| Crystal | Space group | Case | Method | Mean atomic volume [Å3/atom] | experiment |
|---|---|---|---|---|---|
| CuInSe2 | No. 166 | - | optPBE-vdW | 27.8 | CuInSe2 (I-42d): volume 24.24 Å³/atom (diffraction) |
| CdMg2CaO4 | No. 65 | - | r2SCAN+D3(BJ)-ATM | 11.6 | - |
| AuNbTi | No. 129 | at 16 gigapascals | PBEsol | 15.5 | - |
| Ta2AgLiO6 | No. 146 | - | HSE06 | 11.6 | - |